Simulation summary

When Al2RuHf [F-43m, no. 216] is calculated with DFT (PBEsol), the lowest optical phonon at the zone centre (negative if imaginary) is 149.4 cm⁻¹.
We ran DFT (PBEsol) on CsK2TlCl4 [P2/m] and found that its lowest optical phonon at the zone centre (negative if imaginary) is 31.68 cm⁻¹, its mean electronic relative permittivity is 2.842 and its long-wavelength refractive index (mean over directions) is 1.686.
When RhCa2N2 [I4/mmm, no. 139] is calculated with SevenNet-l3i5 (machine-learned potential), the lowest optical phonon at the zone centre (negative if imaginary) is 127.5 cm⁻¹.
We ran DFT (PBEsol) on Mg3Te2S [Cc, no. 9] (P = 1.5 GPa) and found that its lowest optical phonon at the zone centre (negative if imaginary) is 37.28 cm⁻¹, its mean electronic relative permittivity is 5.323 and its long-wavelength refractive index (mean over directions) is 2.307.
We ran DFT (r2SCAN) on K2Rb3CsAs2 [P3m1, no. 156] and found that its lowest optical phonon at the zone centre (negative if imaginary) is 37.57 cm⁻¹.
When Fe2LuSi2 [I4/mmm, no. 139] is calculated with DFT (r2SCAN), the lowest optical phonon at the zone centre (negative if imaginary) is 119.5 cm⁻¹.
We ran DFT (PBEsol) on Ga2HgS2Se2 [C2, no. 5] (P = 3 GPa) and found that its lowest optical phonon at the zone centre (negative if imaginary) is 49.09 cm⁻¹.
When PtSnHfSe6 [Cm, no. 8] is calculated with MACE-MPA-0+D3(BJ) (machine-learned potential), the lowest optical phonon at the zone centre (negative if imaginary) is 45.47 cm⁻¹.
We ran WC on GaIn3Sb4 [I-42m, no. 121] and found that its lowest optical phonon at the zone centre (negative if imaginary) is 39.43 cm⁻¹.
We ran vdW-DF on SbInS3 [R3c, no. 161] and found that its lowest optical phonon at the zone centre (negative if imaginary) is 44.00 cm⁻¹.
We ran DFT (PBEsol) on BaSe3 [P-42_1m, no. 113] (P = 1 GPa) and found that its lowest optical phonon at the zone centre (negative if imaginary) is 61.31 cm⁻¹, its mean lattice thermal conductivity at 300 K is 1.411 W/(m K), its lattice thermal conductivity across the c axis at 300 K is 1.396 W/(m K), its lattice thermal conductivity along the c axis at 300 K is 1.442 W/(m K) and its mean lattice thermal conductivity at 300 K with a single isotope of each element is 1.423 W/(m K). In the lab, BaSe3 (P-421m) at ambient pressure shows a thermal conductivity of 1.07 W/(m K) (polycrystal, 295 K, total thermal conductivity of a semiconductor).
When Hf2WPd [P4/mmm] is calculated with rev-vdW-DF2, the lowest optical phonon at the zone centre (negative if imaginary) is 90.46 cm⁻¹.
We ran hybrid DFT (HSE06) on NiRuSc2 [P4/mmm, no. 123] (P = 20 GPa) and found that its lowest optical phonon at the zone centre (negative if imaginary) is 170.2 cm⁻¹.
We ran r2SCAN+rVV10 on HgSbO2F [P21/m] and found that its lowest optical phonon at the zone centre (negative if imaginary) is 35.22 cm⁻¹.
When GaRuAg [Pmmm, no. 47] is calculated with DFT (PBEsol), the lowest optical phonon at the zone centre (negative if imaginary) is 46.13 cm⁻¹.
When Au3NiMg2 [R-3m, no. 166] is calculated with PET-OMat-S (machine-learned potential), the lowest optical phonon at the zone centre (negative if imaginary) is -31.60 cm⁻¹.
When CuPt2Ir [Pmmm, no. 47] is calculated with SevenNet-0 (machine-learned potential) (remark: doubtful: it relaxed to a cell whose proportions differ from the given one's by over 8%), the lowest optical phonon at the zone centre (negative if imaginary) is 70.55 cm⁻¹.
We ran hybrid DFT (HSE06) on ZnNi5Se [P4/mmm, no. 123] and found that its lowest optical phonon at the zone centre (negative if imaginary) is 134.4 cm⁻¹.
We ran HISS on Au2Na4PAs [Amm2, no. 38] and found that its lowest optical phonon at the zone centre (negative if imaginary) is 51.02 cm⁻¹.
We ran DFT (PBEsol) on Nb2Hf2CN3 [P4mm, no. 99] and found that its lowest optical phonon at the zone centre (negative if imaginary) is 112.7 cm⁻¹.
When La2PtGa3 [Imm2] is calculated with DFT (PBEsol), the lowest optical phonon at the zone centre (negative if imaginary) is 56.81 cm⁻¹.
When Ta2WCo [Fm-3m] (on the lattice of Ta2WRu) is calculated with hybrid DFT (HSE06), the lowest optical phonon at the zone centre (negative if imaginary) is 143.8 cm⁻¹.
When Ba4P2ClBr [P2/m, no. 10] is calculated with GAM, the lowest optical phonon at the zone centre (negative if imaginary) is 53.60 cm⁻¹, the mean electronic relative permittivity is 5.135 and the long-wavelength refractive index (mean over directions) is 2.266.
We ran DFT (r2SCAN) on YSi2TaO8 [I-4m2, no. 119] and found that its lowest optical phonon at the zone centre (negative if imaginary) is 122.4 cm⁻¹, its mean electronic relative permittivity is 3.872, its long-wavelength refractive index (mean over directions) is 1.968 and its birefringence (extraordinary less ordinary index) is 0.082.
We ran PET-MAD-S 1.6+D3(BJ) (machine-learned potential) on Mg2PbSiSb4 [I-4] (-1.6% biaxial strain in the (001) plane) and found that its lowest optical phonon at the zone centre (negative if imaginary) is 41.46 cm⁻¹.
When V3Ti2C4 [C2/m, no. 12] is calculated with DFT (r2SCAN), the lowest optical phonon at the zone centre (negative if imaginary) is 214.7 cm⁻¹.
When TaTi5 [Cmmm, no. 65] is calculated with EAM (force field), the lowest optical phonon at the zone centre (negative if imaginary) is 36.69 cm⁻¹.
When InAlBi2 [P-4m2] (on the lattice of InAlSb2) is calculated with PET-OMAD-S (machine-learned potential), the lowest optical phonon at the zone centre (negative if imaginary) is 10.55 cm⁻¹.
When BiSbO4 [I4_1/a, no. 88] is calculated with SG4, the lowest optical phonon at the zone centre (negative if imaginary) is 51.37 cm⁻¹, the mean electronic relative permittivity is 6.078, the long-wavelength refractive index (mean over directions) is 2.465 and the birefringence (extraordinary less ordinary index) is -0.027.
We ran DFT (PBEsol) on SnRbAs [R3m, no. 160] and found that its lowest optical phonon at the zone centre (negative if imaginary) is 60.80 cm⁻¹.
We ran DFT (r2SCAN) on Hf2GeN [P6_3/mmc, no. 194] (-1.2% isotropic strain within the (0001) plane) and found that its lowest optical phonon at the zone centre (negative if imaginary) is 63.40 cm⁻¹.
When LaCsTe2 [P6_3/mmc, no. 194] is calculated with DFT (PBEsol), the lowest optical phonon at the zone centre (negative if imaginary) is 27.63 cm⁻¹, the mean electronic relative permittivity is 6.359, the mean lattice thermal conductivity at 300 K is 1.667 W/(m K), the lattice thermal conductivity across the c axis at 300 K is 1.912 W/(m K), the lattice thermal conductivity along the c axis at 300 K is 1.176 W/(m K) and the mean lattice thermal conductivity at 300 K with a single isotope of each element is 1.671 W/(m K).